DFT-r2SCAN gives Al2C2HfNb3 (P3m1) an energy of formation of -0.64 eV/atom.
band alignment in G0W0 (on r²SCAN's bands) predicts that a (110)-oriented As2Cd surface (I4122) (remark: about 0.9 eV more on a face of like energy) has an ionisation energy by G0W0 of 5.04 eV and an electron affinity by G0W0 at the most stable face of 4.10 eV.
DFT-r2SCAN predicts that a (110)-oriented fcc La surface (alt. termination) has a surface energy of 0.81 J/m2.
DFT-r2SCAN predicts that LiSnF5 (C2/c) has a shear modulus of 11 GPa and a Young's modulus of 28 GPa.
HSEsol gives In2O5P (P-1) a volume of 12.2 Å³/atom. As measured, it has a volume of 12.28 Å³/atom (diffraction).
G₀W₀@r²SCAN (with r²SCAN's spin-orbit coupling added) predicts that Mg3S2Se (Cc) has a calculated least direct gap by G0W0 with spin-orbit coupling of 5.03 eV and a calculated excess of the least direct gap over the band gap by G0W0 with spin-orbit coupling of 0.00 eV.
DFT-r2SCAN gives InNb3O9 (Cc) a shear modulus of 63 GPa and a Young's modulus of 161 GPa.
r²SCAN+rVV10, at 300 K with vibrations predicts that As2Sn (Pa-3) has a volume at 300 K with vibrations by r2SCAN of 24.12 Å³ per atom.
the study of doping limits (r²SCAN+rVV10, against HSE06's band edges) predicts that Cd2Mg2STe3 (C2) has a n-type doping limit below the conduction-band bottom of -0.136 eV and a p-type doping limit above the valence-band top of 0.16 eV.
derived from a search for surface states (r²SCAN) predicts that Nd2Pt2O7 (Fd-3m) (remark: may differ on a face or cut of like energy; 4f levels left out) has a share of the crystal's semilocal gap that the face keeps of 0.00 %.
DFT-r2SCAN gives a (121)-oriented perovskite NaO3Sb surface (Pnma) a surface energy of 1.41 J/m2.
learned potential, on a structure that it relaxed and DFT didn't gives a (001)-oriented Ca3N3Ni4Si4 surface (I4/mmm) an adsorption energy of H by a learned potential, on a structure that it relaxed and DFT didn't of 0.04 eV.
r²SCAN+rVV10 predicts that Ca6OZn2 (P21/c) has a net moment of 0.00 μB/atom.
r²SCAN+rVV10 predicts that a (110)-oriented RhSb3 surface (Im-3) has a surface energy of 1.20 J/m2.
r²SCAN+rVV10 gives As2Ir2La (P4/nmm) a volume of 18.5 Å³/atom.
r²SCAN+rVV10 gives Tb2NiBi4 (P-4m2) a volume of 26.6 Å³/atom.
DFT-r2SCAN predicts that Fe11Ir5 (P4/mmm) has an energy of the cheapest swap of two unlike atoms of 0.05 eV.
r²SCAN+rVV10 gives Al4CN2O (I-42m) a density of 3.17 g/cm³, an energy above competing phases of 77 meV/atom and a cohesive energy of 5.93 eV/atom.
r²SCAN+rVV10 predicts that a (11-1)-oriented C2Mo2Ti surface (C2/c) has a work function of 3.53 eV.
DD-r²SCANH gives BaInNdO4 (P21/c) (remark: 4f levels left out) a calculated band gap of 5.21 eV.
r²SCAN+rVV10 gives Se2Si (I-42d) an energy of formation of -0.50 eV/atom. In experiments on Se2Si (Ibam), the formation enthalpy is -180 kJ/mol, or -0.61 eV/atom (298 K, thermochemical tables).
DFT-r2SCAN gives MgCN2 (R-3m) a density of 2.47 g/cm³, an energy above competing phases of -317 meV/atom and a cohesive energy of 5.48 eV/atom.
DFT-HSE06 predicts that Cu2InGaS4 (I-42m) has a calculated least direct gap of 1.47 eV.
DFT-r2SCAN predicts that IrO6Sr3 (P21/c) has a shear modulus of 48 GPa and a Young's modulus of 126 GPa.
r²SCAN, against HSE06's band edges gives a palladium substitutional on silver in Ag2AsCuO4 (P1) a defect's donor level, below the conduction-band bottom of 0.48 eV, a defect's deepest level, from the nearer band edge of 0.48 eV, a defect's classical barrier to capture of 0.20 eV and a peak energy of the acceptor's emission of 0.41 eV.
r²SCANh gives Cu16Ge8Hg7S32Zn (Cm) a volume of 19.7 Å³/atom.
r²SCAN+rVV10 gives InSb3Se6 (P21/m) a volume of 27.6 Å³/atom.
DFT-r2SCAN predicts that a (111)-oriented AlB4Cr3 surface (Pmmm) has a surface energy of 2.41 J/m2.
r²SCAN+rVV10 predicts that Sc4InS6 (Cmcm) has a density of 3.62 g/cm³, an energy above competing phases of 107 meV/atom, a cohesive energy of 5.36 eV/atom and a states at Fermi level of 0.27 per eV per atom.
DFT-r2SCAN predicts that a (10-12)-oriented GeNi2Zr surface (P63/mmc) (remark: on (10−12), O next to Zr, H to Ge and Zr) has a barrier to splitting adsorbed H2O in r2SCAN of 0.38 eV, a transition-state energy for splitting H2O in r2SCAN of -0.76 eV and an energy of H2O's fragments side by side in r2SCAN of -1.91 eV.
DFT-r2SCAN gives AgBiF6Rb2 (Fm-3m) a distance from the electrons' edge to the other spin's of 0.00 eV, an electrons' distance to the next band at their edge of 1.78 eV, a holes' least distance to the next band, among the states near their edge of 0.47 eV, a hole mass in the lightest direction of 0.93 mₑ, a hole mass in the heaviest direction of 0.93 mₑ and a distance from the holes' edge to the other spin's of 0.00 eV.
G₀W₀@r²SCAN gives Ca3NF3 (Pm-3m) (start: r²SCAN) a least direct gap by G0W0 from r2SCAN of 4.34 eV and an excess of the least direct gap over the band gap by G0W0 from r2SCAN of 0.00 eV.